the (100) HfZrO₄ surface (Pmmn) (5.4 Å thick layer) was studied in PBE0@PBE, where its calculated band gap equals 5.06 eV.
Within DFT-PBEsol, Sn₂Ge₄Se₃Te₃ (Cm) is found to have a calculated band gap of 0.22 eV.
Within DFT-PBE, a sheet of Pt₃S₃Te₂Se is found to have a calculated band gap of 1.10 eV.
Within DFT (LDA), a sheet of HfZrSe₆ (Pm) (layer number N = 1) is found to have a calculated band gap of 0.17 eV.
In the lab, CeO2 (Fm-3m) shows a band gap of 3.2 eV (fluorite, single crystal, UV-visible absorption). cubic CeO₂ was studied in DFT (r2SCAN), where its calculated band gap equals 2.16 eV.
In the lab, Al0.75Ga0.25N (alloy, wurtzite, P63mc) shows a band gap of 5.25 eV (film, 300 K, deep-UV photoluminescence). Within HSE06@PBE, Al₃GaN₄ (P4̄3m) is found to have a calculated band gap of 4.61 eV.
Within DFT (LDA), the (010) In₂Al₂PAs₃ surface (Cm) (6.2 Å thick layer) is found to have a calculated band gap of 0.36 eV.
Experimentally, SnSSe (alloy, P-3m1) has a band gap of 1.59 eV (nanostructure, diffuse reflectance). A sheet of Janus SnSSe (3L) was studied in HSE06@PBE, where its calculated band gap equals 1.28 eV.
Within DFT-PBE, Ga5P3NAs (Cm) is found to have a calculated band gap of 0.22 eV.
Within hybrid DFT (HSE06), Na₂Li₂ScNbN₄ (Pm) is found to have a calculated band gap of 1.86 eV.
Within WC, a sheet of ZrTe₂ (P3̄m1) (layer number N = 1) is found to have a calculated band gap of 0.00 eV.
orthorhombic perovskite SrZrO₃ (Pnma) was studied in DFT-PBE, where its calculated band gap equals 3.71 eV.